Simulation summary

| Crystal | Space group | Case | Method | Cell volume per atom [Å³ per atom] | measured |
|---|---|---|---|---|---|
| NbCrCo | Imma, No. 74 | at 6 GPa | DFT (PBEsol) | 12.5 | - |
| silver tetraiodocadmate | P-42m, No. 111 | - | GFN1-xTB (tight binding) | 38.4 | - |
| Ru4ZrGe3 | Im-3m, No. 229 | - | HSEsol | 13.9 | - |
| ordered In0.2Al0.8Sb | Imm2, No. 44 | - | DFT (r2SCAN) | 30.5 | - |
| kotulskite (palladium monotelluride) | - | (10-10) in-plane biaxial strain of +2.4% | hybrid DFT (HSE06) | 21.6 | unstrained PdTe (P63/mmc): volume 21.17 Å³/atom (diffraction) |
| zinc-blende ZnTe | - | - | DFT-LDA | 27.7 | volume 28.22 Å³/atom (diffraction) |
| Mg4ZnCdSe6 | P1, No. 1 | - | optPBE-vdW | 26.9 | - |
| BaTe | Pm-3m | at 6 GPa | DFT (r2SCAN) | 33.4 | BaTe (Fm-3m) at ambient pressure: volume 42.62 Å³/atom (diffraction) |